First-principles data

| compound | symmetry | case | lab value | method | remark | volume [Å³/atom] |
|---|---|---|---|---|---|---|
| orthorhombic NbPd₂ | Immm | +2% uniaxial strain along [100] | - | CHGNet 0.3.0 (machine-learned potential) | - | 16.0 |
| rhombohedral MgLa₂TiO₆ | R3̄ | - | MgLa2TiO6 (P21/c): volume 12.10 Å³/atom (diffraction) | mBEEF | - | 12.2 |
| trigonal CsLiGeF₆ | P312 | - | - | r2SCAN | - | 16.6 |
| trigonal Au₇Pt₂ | P3̄1m | - | - | PBEsol | - | 16.5 |
| W2S3 | P21/m | +0.5% biaxial strain in the (001) plane | - | PET-OMat-S (machine-learned potential) | - | 16.7 |
| CuNbO3 | C2/m | +1% uniaxial strain along [001] | unstrained CuNbO3 (C2/m): volume 13.54 Å³/atom (diffraction) | r2SCAN | - | 13.8 |
| InAl3P4 | Amm2 | - | - | OFR2 | - | 21.5 |
| Hf6Si2BC | C2/m | - | - | PBEsol | - | 16.6 |
| hexagonal TiCr₂RuC₂ | P6₃/mmc | - | - | PET-OMat-S (machine-learned potential) | - | 10.6 |
| triclinic C₈H₁₂O₄ | P1̄ | at 2 GPa | C8H12O4 (P-1) at ambient pressure: volume 8.54 Å³/atom (298 K, diffraction) | HSE06+D3(BJ) | - | 7.3 |
| monoclinic K₂TlInSb₂ | Cm | - | - | LAK | - | 39.9 |
| AuAg6 | R-3m | - | - | OFR2 | - | 17.0 |
| cubic molybdenum (Mo) | Fm3̄m | - | Mo (Im-3m): volume 15.59 Å³/atom (diffraction) | EAM (force field) | - | 17.5 |
| hcp rhodium metal | P6₃/mmc | - | Rh (Fm-3m): volume 13.75 Å³/atom (diffraction) | LDA | - | 13.3 |
| orthorhombic MgIrRuFeC | Pmmm | - | - | r2SCAN | not the ground state | 12.8 |
| Ca5Pb4Al | P4/mmm | at 1 GPa | - | HSE06 | - | 28.5 |